First-principles data

DFT-r2SCAN run on NaCl-type hafnium carbide, Cd_Hf defect, 1 of 16 replaced finished: a-axis length = 4.647 Å, mean dopant–neighbour distance over the 6 closest atoms = 2.425 Å, atomic volume change ΔΩ/Ω0 = 0.865 %
DFT-r2SCAN run on zinc aluminate spinel, Cd_Al defect, 1 of 16 replaced finished: a-axis length = 8.135 Å, mean dopant–neighbour distance over the 6 closest atoms = 2.173 Å, atomic volume change ΔΩ/Ω0 = 2.082 %
DFT-PBEsol run on nickel rhodite (I41/amd, #141) finished: a-axis length = 5.969 Å, length of lattice vector c = 8.384 Å
DFT-r2SCAN run on magnesium hexafluorotitanate (P-31c, #163), In_Ti defect, 1 of 6 replaced finished: a-axis length = 4.951 Å, length of lattice vector c = 9.223 Å, mean dopant–neighbour distance over the 6 closest atoms = 2.071 Å, atomic volume change ΔΩ/Ω0 = 1.826 %
DFT-HSE06 run on Cu2 S1 Se2 Si1 (Cmc21, #36) finished: a-axis length = 11.52 Å, unit-cell parameter b = 6.635 Å, length of lattice vector c = 6.222 Å, density ρ = 4.821 g/cm3, average distance from each atom to its closest neighbor = 2.248 Å, minimum nearest-neighbour distance = 2.198 Å
DFT-r2SCAN run on Cu3 S2 Tl1 (C2/m, #12) finished: a-axis length = 14.43 Å, unit-cell parameter b = 3.809 Å, length of lattice vector c = 8.404 Å, density ρ = 7.076 g/cm3, average distance from each atom to its closest neighbor = 2.423 Å, lattice angle β of the conventional cell = 111.0 degrees [measured: a = 14.63, b = 3.863, c = 8.298 Å (experimental cell quoted from ICSD 23290, on the paper's own axes)]
DFT-r2SCAN run on delafossite silver indium oxide (R-3m, #166), Bi_Ag defect, 1 of 7 replaced finished: a-axis length = 3.284 Å, length of lattice vector c = 19.30 Å, mean dopant–neighbour distance over the 2 closest atoms = 2.286 Å, atomic volume change ΔΩ/Ω0 = 1.821 %
DFT-r2SCAN run on stannite Cu2HgSiTe4 (I-42m, #121), Pb_Hg defect, 1 of 4 replaced finished: a-axis length = 6.235 Å, length of lattice vector c = 11.76 Å, mean dopant–neighbour distance over the 4 closest atoms = 3.065 Å, atomic volume change ΔΩ/Ω0 = 2.007 %
DFT-HSE06 run on Ba7 Cl2 F12 (P-6, #174) finished: a-axis length = 10.67 Å, length of lattice vector c = 4.184 Å [measured: a = 10.635, c = 4.175 Å (single crystal, 294 K, single-crystal X-ray diffraction)]
DFT-HSE06 run on magnesium orthosilicate (P-3m1, #164) finished: a-axis length = 5.947 Å, length of lattice vector c = 4.775 Å, density ρ = 3.195 g/cm3, average distance from each atom to its closest neighbor = 1.767 Å, average nearest-neighbor distance around Si (CN = 4) = 1.642 Å [measured: Mg2SiO4 (forsterite, Pnma): density = 3.2 g/cm³ (specific gravity)]
DFT-HSE06 run on ordered In0.8Al0.2P0.6Sb0.4 (Imm2, #44) finished: a-axis length = 4.281 Å, unit-cell parameter b = 4.308 Å, length of lattice vector c = 30.36 Å, density ρ = 4.879 g/cm3, average distance from each atom to its closest neighbor = 2.600 Å, average nearest-neighbor distance around Al (CN = 4) = 2.553 Å
DFT-PBEsol run on Ge1 Si5 W3, (110)-cut slab, slab thickness of about 9 Å finished: a-axis length = 4.553 Å, unit-cell parameter b = 23.64 Å, average distance from each atom to its closest neighbor = 2.522 Å, thickness excluding van der Waals radii = 7.325 Å